Simulation summary

DFT-PBE predicts that Hf3NbO8 [P4/mmm] has an enthalpy of formation of -3.18 eV/atom.
DFT-PBE gives tetragonal KBiZr2Se6 [P4/mmm] (remark: doubtful) a density of states N(E) averaged over approximately E_F ± 0.2 eV of 0.142 states/eV per atom.
DFT-PBEsol predicts that tetragonal Na2Mn2AsSb [P4mm] (+1.2% uniaxial strain along [110]) has a maximum atom-resolved spin moment of 3.462 μ_B, a strain-induced change in total energy of 0.539 meV per atom and a uniaxial stress σ (positive in tension) of 0.745 GPa.
DFT-PBE predicts that hexagonal V3GeS4O [P-6m2] has a lattice parameter along the a axis of 7.078 Å, a unit cell dimension c of 3.577 Å, a density of 3.955 g/cm3 and a mean NN distance of 2.246 Å.
MACE-MPA-0 (machine-learned potential) predicts that tetragonal NaTi2CAs [P4mm] (-3.6% uniaxial strain along [100]) has a strain-induced change in total energy of 4.724 meV per atom and a uniaxial stress σ (positive in tension) of -2.043 GPa.
DFT-PBEsol gives GeV4C4Sn [P3m1] (remark: doubtful) a density of states N(E) averaged over approximately E_F ± 0.2 eV of 0.462 states/eV per atom.
DFT-PBE predicts that hexagonal CoNi2Cu [P-6m2] has an enthalpy of formation of 0.02 eV/atom.
PBE+U predicts that orthorhombic NaCoGe2O6 [C222] has an average volume per atom of 16.5 Å3/atom.
AM05 gives orthorhombic RhAl5 [Amm2] a density of states N(E) averaged over approximately E_F ± 0.2 eV of 0.404 states/eV per atom.
DFT-PBE gives monoclinic YScTa2O8 [C2] a lattice parameter along the a axis of 6.893 Å, a lattice constant b of 10.89 Å, a unit cell dimension c of 5.027 Å, a density of 7.249 g/cm3, a mean NN distance of 1.967 Å and a β angle of the conventional unit cell of 130.8 deg.
DFT-PBE predicts that tetragonal Pt2In3Ga [P-4m2] (at 3 GPa) has a lattice parameter along the a axis of 4.445 Å, a unit cell dimension c of 6.329 Å, a density of 10.68 g/cm3, a mean NN distance of 2.714 Å, a d_min(Pt–first shell) of 2.683 Å and a maximum first-shell Pt–neighbour separation r_max of 2.775 Å.
DFT-r2SCAN gives zinc-blende CdTe [F-43m] an average volume per atom of 35.3 Å3/atom. When it is measured, the volume is 34.01 Å³/atom (diffraction).